Calculated properties

compound & symmetry & case & expt. & theory & volume [Å³ per atom] \\
\hline
Sr2SnI6 & C2/m, no. 12 & - & - & r2SCAN+rVV10 & 44 \\
TiMoSi2C4 & P3m1 & at 4 GPa & - & PET-OMat-S (machine-learned potential) & 12 \\
nickel monosilicide & Pmmn, no. 59 & - & NiSi (Pnma): volume 12.15 Å³/atom (diffraction) & SCAN & 11 \\
HgSc2SeTe3 & P1, no. 1 & - & - & hybrid DFT (HSE06) & 36 \\
TaAu & P4/nmm, no. 129 & under uniaxial strain of -2.4% in the [100] direction & - & PET-OMAD-S (machine-learned potential) & 17 \\
ordered SrCaMgAs0.5P1.5 & Cm, no. 8 & - & - & DFT (r2SCAN) & 25 \\
In4Sn & C2/m, no. 12 & (001)-plane biaxial strain: +1.5% & - & AM05 & 27 \\
CrAu5 & Cmmm, no. 65 & - & - & hybrid DFT (HSE06) & 17 \\
CsRbO & F-43m, no. 216 & - & - & hybrid DFT (HSE06) & 29 \\
wurtzite InN & P63mc & - & volume 15.39 Å³/atom (diffraction) & PET-OMAD-S (machine-learned potential) & 16 \\
ordered In0.75Al0.25Sb & I-42m, no. 121 & - & - & DFT (PBEsol) & 33 \\
Ga7P2As5 & R3m, no. 160 & - & - & PET-OMAD-S (machine-learned potential) & 22 \\
MgHf2N & C2/m & - & - & hybrid DFT (HSE06) & 17 \\
GaAl2As3 & I-4m2, no. 119 & - & - & WC & 23 \\
beta-cristobalite-type GeO2 & I-42d & +1% biaxial strain in the (001) plane & unstrained GeO2 (P42/mnm): volume 9.23 Å³/atom (diffraction) & DFT (PBEsol) & 16 \\
Ca2ZrSnN4 & P2/m, no. 10 & at 4 GPa & - & hybrid DFT (HSE06) & 13 \\